Calculated properties

Within r2SCAN, Li3CmSe3 (space group R-3) is found to have a largest local spin moment inside an integration sphere of 6.75 μB. Within r2SCAN, monoclinic Li₈Cu₅O₁₀ (space group Cm) is found to have a largest local spin moment inside an integration sphere of 0.62 μB. Within r2SCAN, orthorhombic V₁₁Al (space group Immm) is found to have a largest local spin moment inside an integration sphere of 1.22 μB. Al2CrS4 (space group Imma) was studied in r2SCAN, where its largest local spin moment inside an integration sphere equals 3.30 μB, its avg. spin splitting (VBM − 1 eV to VBM) equals 0.032 eV, its splitting between spin-up and spin-down bands averaged over the bottom 1 eV of empty states equals 0.036 eV, its highest degree of spin polarisation of an electric current equals 11 % and its ΔE (lowest non-altermagnetic order minus lowest altermagnetic order) equals 21 meV per magnetic atom. Within r2SCAN, BaRuO4 (space group P21/c) is found to have a largest local spin moment inside an integration sphere of 0.79 μB and a ΔE (lowest non-altermagnetic order minus lowest altermagnetic order) of -4.3 meV per magnetic atom. rhombohedral Zr₂MnAl₃ (space group R-3m) was studied in r2SCAN, where its largest local spin moment inside an integration sphere equals 3.43 μB. Within r²SCAN+rVV10, C12H6MnN2O4 (space group C2/c) is found to have a largest local spin moment inside an integration sphere of 4.15 μB. monoclinic La₁₂Co₅Ga (space group C2/m) was studied in r2SCAN, where its largest local spin moment inside an integration sphere equals 1.53 μB. Within r²SCAN+rVV10, orthorhombic TlGdMnSe₃ (space group Cmcm) is found to have a largest local spin moment inside an integration sphere of 6.99 μB and a ΔE (lowest non-altermagnetic order minus lowest altermagnetic order) of -16 meV per magnetic atom. orthorhombic Y₄MnSn₈ (space group Pmm2) was studied in r2SCAN, where its largest local spin moment inside an integration sphere equals 3.64 μB. Experiment gives Fe(SO4)F (C2/c) an ordered moment of 4.32 μB (for Fe, at 2 K, by neutron diffraction). Within r²SCAN+U, tavorite-type Fe(SO₄)F (space group P-1) is found to have a largest local spin moment inside an integration sphere of 4.04 μB. Within r²SCAN+rVV10, hexagonal Ba₂RhAuAs₂ (space group P-6m2) is found to have a largest local spin moment inside an integration sphere of 0.30 μB.